DFT results

## Mg3O4Zn in R-3m, rhombohedral, -1.5% (10-10) biaxial strain
PBE+rVV10L results
calculated VBM–CBM gap: 3.4 eV

## CHfSiW in R3m, rhombohedral
r²SCAN results
calculated VBM–CBM gap: 0.0 eV

## Cd2PCl in R3m
r²SCAN results
calculated VBM–CBM gap: 0.0 eV

## Al6N5P in Cm, monoclinic, with the lattice vectors of Ga6N5P
GGA-PBEsol results
calculated VBM–CBM gap: 0.3 eV

## CeFeCoP2 in I-4m2
r²SCAN results
calculated VBM–CBM gap: 0.0 eV

## O4TiW in Cmmm, orthorhombic, applied [100]–[010] shear of +3.38%
GGA-PBE results
calculated VBM–CBM gap: 0.0 eV

## Ta2O5 in Cm, +1.5% shear strain between [100] and [010]
HSE results
remark: doubtful: the differences between the cells may be largely numerical noise or rounding
calculated VBM–CBM gap: 4.6 eV
expt.: unstrained Ta2O5 (phase not stated): band gap 4.2 eV (300 K)

## stannite CZTSe, +3% (001) biaxial strain
mBJ results
calculated VBM–CBM gap: 0.0 eV
expt.: unstrained Cu2ZnSnSe4 (I-4): band gap 1.0 eV (direct)

## AlBiO4 in P-42_1m, tetragonal, with the lattice vectors of AlNbO4
mBJ results
calculated VBM–CBM gap: 2.1 eV

## tetragonal BaTiO3 in P4mm, +2.4% biaxial strain in the (110) plane
GGA-PBE results
calculated VBM–CBM gap: 1.8 eV
expt.: unstrained BaTiO3 (P4mm): band gap 3.05 eV (ceramic, 298 K)

## NbSi4Ti2Zr in Pm, monoclinic
GGA-PBEsol results
calculated VBM–CBM gap: 0.0 eV

## wurtzite indium(III) arsenide in P6_3mc, hexagonal
GGA-PBE results
calculated VBM–CBM gap: 0.0 eV
expt.: InAs (wurtzite, P63mc): band gap 0.48 eV (nanostructure, 10 K, polarized photocurrent spectroscopy)

## Tc2N in P63/mmc
LDA (VWN) results
calculated VBM–CBM gap: 0.0 eV

## YFe2 in Fd-3m, on the lattice of ZrFe2
RPBE results
calculated VBM–CBM gap: 0.0 eV

## Pb2Se2SnTe in I4/mmm, tetragonal
r²SCAN results
calculated VBM–CBM gap: 0.0 eV

## As2MgSn in R3m, rhombohedral, uniaxial strain ε = -1.5% along [0001]
GGA-PBE results
calculated VBM–CBM gap: 0.0 eV

## AlBP2 in C2/m, at 8 GPa
LDA results
calculated VBM–CBM gap: 0.0 eV

## iron monoantimonide in Cmcm, orthorhombic, +1% (001) biaxial strain
RPBE results
calculated VBM–CBM gap: 0.0 eV

## Mg3O8Zn5 in Cm, monoclinic, -2.25% (100) biaxial strain
LDA results
calculated VBM–CBM gap: 1.4 eV

## YScAlN3 in P3m1, +2.4% uniaxial strain along [1-100]
LDA results
calculated VBM–CBM gap: 0.2 eV

## yttrium borate in Pm-3m, cubic
HSE06@PBE results
calculated VBM–CBM gap: 4.8 eV

## Au2S4SiZn in I-42m, tetragonal
GGA-PBEsol results
calculated VBM–CBM gap: 0.3 eV

## NbTi3O8 in Immm
GGA-PBEsol results
calculated VBM–CBM gap: 0.0 eV

## Nb2Ru3Ta in P4/mmm, tetragonal, -3.6% (100) biaxial strain
PW91 results
calculated VBM–CBM gap: 0.0 eV